DFT results

compound; symmetry; case; functional; remark; calculated band gap [eV]; measured
ZrNbN2; P4/mmm; +1.5% uniaxial strain along [100]; DFT (PBEsol); -; 0.00; -
HfSnO4; P-3m1; -; HSE06@PBE; -; 3.66; -
trigonal BiIMn₂; P3m1, no. 156; -; r2SCAN meta-GGA; -; 0.72; -
monoclinic AsSbSeTe₂; Cm, no. 8; -; HSE06@PBE; doubtful: the gap is so narrow that the bands may be crossed or inverted; 0.11; -
trigonal O₂Ti; P3₂21, no. 154; -; HSEsol; -; 5.05; O2Ti (anatase, I41/amd): band gap = 3.2 eV
HfMoCN; P-6; -; r2SCAN meta-GGA; -; 0.00; -
SnSi2O6; C2; +5.4% shear strain between [001] and [010]; DFT (PBE); -; 3.37; -
trigonal Al₃GaIn₂N₆; P31m, no. 157; P31m ordering, 33% unlike pairs; HSE06 hybrid DFT; -; 2.29; -
GeSi5N8; I-4; -3% uniaxial strain along [110]; HSE06 hybrid DFT; -; 5.19; -
tetragonal CoMnNi₆; P4/mmm, no. 123; +0.8% (001) biaxial strain; DFT (PBE); -; 0.00; -
CSi2O6; C222; -; HSEsol; -; 7.77; -
cubic ordered BaZr₀.₅Ti₀.₅O₃; Fm-3m, no. 225; +1% uniaxial deformation along [001]; DFT (PBEsol); -; 2.39; unstrained BaZr0.5Ti0.5O3 (alloy, Pm-3m): band gap = 3.3 eV (diffuse reflectance)